MgCu4O5 [R3m] by PBE → calculated E_g 0.0 eV
germanium monoselenide [#186] by HSEsol → calculated E_g^dir 1.669 eV [measured: GeSe (Pnma): smallest direct gap = 1.15 eV (single crystal, room-temperature absorption)]